DFT results

Compound & Space group & System & measured & Theory & net magnetic moment μ [Bohr magnetons per atom] \\
\hline
HfVSn2S8 (hafnium vanadium tin sulfide) & P3m1, #156 & - & - & LDA & 0.08 \\
Co-Ni compound Co3Ni4 & I4/mmm, #139 & uniaxially strained by +2.4% along [001], zero transverse strain & - & PBEsol & 1.04 \\
CuFeO2 (copper iron oxide) & C2/m, #12 & - & CuFeO2 (delafossite, rhombohedral, R-3m): saturation moment per atom = 1.25 μB (powder, in a saturating field, 8 K, pulsed-field magnetization) & PBEsol & 0.00 \\
NpCuSbO & P4/nmm, #129 & +1.8% shear, axes [110] and [001] & - & r2SCAN & 0.83 \\
CoZn & Pmmn & - & - & PBEsol & 0.62 \\
VW4S6Se4 & P3m1, #156 & - & - & rVV10 & 0.04 \\
ReFe2Al & F-43m & - & - & r2SCAN-L & 0.96 \\
RbIrSbO6 & P312, #149 & +3.6% shear, axes [11-20] and [0001] & - & PBEsol & 0.17 \\
Ag2UF6 (silver uranium fluoride) & P-62m, #189 & - & - & HSE06 & 0.22 \\
Fe-Pt compound Fe2Pt7 & P-31m, #162 & +1.5% [0001] uniaxial strain & - & WC & 0.94 \\
Pb4TiRuO8 (lead titanium ruthenium oxide) & Cmmm, #65 & - & - & LAK & 0.14 \\
LaRh2O6 (lanthanum rhodium oxide) & P-31m, #162 & biaxial ε_∥ = -2.4%, (10-10) plane & - & HSE06 & 0.33 \\